Computed values

crystal & symmetry & case & theory & remark & result & expt. \\
\hline
ordered ZnSe0.4Te0.6 & No. 160 & - & PET-MAD-S 1.6 (machine-learned potential) & - & bulk modulus 51 GPa & - \\
GeTi2O6 & No. 5 & - & MACE-MPA-0+D3(BJ) (machine-learned potential) & - & shear modulus (Hill average) 16.33 GPa; Young's modulus (Hill average) 35.29 GPa & - \\
rocksalt zinc(II) oxide & - & - & rigid-ion Morse (force field) & - & shear modulus (Hill average) 114.2 GPa; Young's modulus (Hill average) 285.6 GPa; elastic constant C11 326.3 GPa; elastic constant C12 123.5 GPa; elastic constant C44 123.6 GPa; Poisson's ratio (Hill average) 0.251 & ZnO (P63mc): Young's modulus = 127 GPa (ceramic, 298 K, extrapolated to zero porosity); ZnO (hexagonal, P63mc): Poisson's ratio = 0.358 (polycrystal, 293 K); ZnO (zincite, P63mc): shear modulus = 46.3 GPa (single crystal, 298 K, constant electric field) \\
barium zirconium trisilicate & No. 188 & (0001)-plane biaxial strain: -3% & GGA-PBE & - & energy relative to the unstrained cell 14.01 meV/atom; mean in-plane stress, positive in tension -5.139 GPa & - \\
HoCo2Ga2 & No. 70 & - & GGA-PBE & - & volume 17 Å³/atom & - \\
NaBiO2 & No. 166 & - & DFT-LDA & - & mean electron mass 0.34 m_e & - \\
indium(III) arsenide & No. 194 & - & GGA-PBEsol & - & density of states within about 0.2 eV of the Fermi level 0.431 states/eV per atom; mean Fermi velocity 7.503 10⁵ m/s & - \\
Pb2Si6C7Ge & No. 156 & (0001)-plane biaxial strain: -2.4% & rev-vdW-DF2 & - & lattice constant a 3.141 Å; density 5.807 g/cm³; mean distance to the nearest neighbour 1.986 Å; shortest distance from C to its first shell of neighbours 1.841 Å; longest distance from C to its first shell of neighbours 2.319 Å & - \\
Ru2Ag2AlAs & No. 99 & - & PET-OMAD-S (machine-learned potential) & - & energy of formation 0.0 eV/atom & - \\
B2 MgAg & No. 221 & uniaxially strained by +3% along [110] & EAM (force field) & - & volume 20 Å³/atom & unstrained MgAg (Pm-3m): volume = 18.16 Å³/atom (diffraction) \\
ordered PbHf0.5Ti0.5O3 & No. 25 & - & GGA-PBEsol & - & energy of formation -2.6 eV/atom & - \\
NiSi2 & Fm-3m & -1% biaxial strain in the (111) plane & GFN1-xTB (tight binding) & without LO-TO splitting & top optical phonon 200 cm-1 & - \\